Calculations on hexagonal F [P6$_{3}$/m, no. 176] (under 4 GPa) with rVV10 (remark: doubtful: two programs disagree under rVV10) yield an average volume per atom of 12.3 A^3/atom.
Calculations on monoclinic Cd$_{3}$Se$_{4}$TeZn$_{2}$ [Cm, no. 8] (under 2 GPa) with HISS yield an average volume per atom of 26.3 A^3/atom.
With DFT (r2SCAN), we obtain for rhombohedral BaLi$_{4}$Sb$_{2}$ [R$\bar{3}$m, no. 166] an average volume per atom of 24.8 A^3/atom.
Calculations on tetragonal AgC$_{2}$K [P4/mmm, no. 123] with HISS yield an average volume per atom of 24.4 A^3/atom.
Calculations on CaLa2Co2 [P2/m] with DFT (r2SCAN) yield an average volume per atom of 27.2 A^3/atom.
Calculations on trigonal C$_{3}$Hf$_{3}$Mo$_{2}$Ti [P3m1, no. 156] with optPBE-vdW yield an average volume per atom of 14.6 A^3/atom.
With r2SCAN+D3(BJ), we obtain for orthorhombic N [Immm, no. 71] (remark: doubtful: two programs disagree under rev-vdW-DF2) an average volume per atom of 19.5 A^3/atom.
Calculations on NiAs-type NbS ((10$\bar{1}$0) plane strained biaxially by -3%) with DFT (LDA) yield an average volume per atom of 14.7 A^3/atom. In experiments on unstrained NbS (P63/mmc), the volume is 15.42 Å³/atom (diffraction).